Simulation summary

With HSE06@PBE, we obtain for GaBP2 (I212121) a calculated band gap of 1.6 eV.
Calculations on sinoite (Si2N2O) ((001) plane strained biaxially by -4.5%, remaining dimensions unchanged) with r²SCAN yield a calculated band gap of 6.2 eV.
Calculations on BaSrZrSnO6 (Pmmm) with HSE03 yield a calculated band gap of 5.0 eV.
Calculations on V4SeTe7 (P3m1) (lattice fixed to that of Mo4SeTe7) with optB88-vdW yield a calculated band gap of 0.0 eV.
Calculations on AgTaO3 (R3c) with HSE06@PBE yield a calculated band gap of 3.9 eV.
With B3LYP, we obtain for MgZn4S5 (I-4m2) a calculated band gap of 3.7 eV.
Calculations on In3GaSe2S2 (P3m1) ((0001) in-plane biaxial strain of -4.5%) with PBEsol+D3(BJ) yield a calculated band gap of 1.0 eV.
With DFT-LDA, we obtain for AlBNAs (R3m) (under an applied pressure of 1 GPa) a calculated band gap of 0.0 eV.
Calculations on HfTaCN (P3m1) with PW91 yield a calculated band gap of 0.0 eV.
With HSE06@PBE, we obtain for PbBr2 (P42/mnm) (+1% biaxial strain in the (001) plane) a calculated band gap of 3.1 eV. Experimentally, unstrained PbBr2 (Pnma) has a band gap of 4.1 eV (8 K, two-photon excitation spectroscopy).
Calculations on Hg2SO4 (P2/c) ((001) in-plane biaxial strain of -1%) with PBE0@PBE yield a calculated band gap of 3.9 eV.
Calculations on L12 LuAl3 with PBE+D3(BJ) yield a calculated band gap of 0.0 eV. In experiments on LuAl3 (Pm-3m), the band gap is 0 eV (a metal, no gap).
With HSE, we obtain for a 2D sheet of GeSb2Se4 a calculated band gap of 0.3 eV.
Calculations on Fe2Co3PtNi6 (Pm) with GGA-PBEsol yield a calculated band gap of 0.0 eV.
Calculations on Sn2SSe (Pmn21) (+1% biaxial strain in the (010) plane) with HSEsol yield a calculated band gap of 1.1 eV.
Calculations on Pb2ZrTiO6 (P4mm) with HSE yield a calculated band gap of 3.5 eV.
Calculations on GeSiN2O (Cm) ((001) plane strained biaxially by -1.5%, remaining dimensions unchanged) with HSE03 yield a calculated band gap of 5.1 eV.
Calculations on In3GaTe4 (P3m1) with DFT-LDA (remark: doubtful: the gap is so narrow that the bands may be crossed or inverted) yield a calculated band gap of 0.0 eV.
Calculations on Pb2GeSiO8 (P3) with HSE06@PBE yield a calculated band gap of 3.0 eV.
With r2SCAN+D3(BJ)-ATM, we obtain for AlNbO4 (Pbcn) (+2.4% biaxial strain in the (001) plane) a calculated band gap of 3.1 eV.
Calculations on TaSbO5 (Pm) with HSE06@PBE yield a calculated band gap of 2.7 eV.
With r²SCAN, we obtain for wurtzite GaAs a calculated band gap of 1.0 eV. Experimentally, GaAs (zincblende, F-43m) has a band gap of 1.42 eV (298 K).
With HSE, we obtain for Ga3Al2As4Sb (R3m) a calculated band gap of 0.6 eV.
Calculations on a sheet of ZrNBr with HSE06@PBE yield a calculated band gap of 2.9 eV.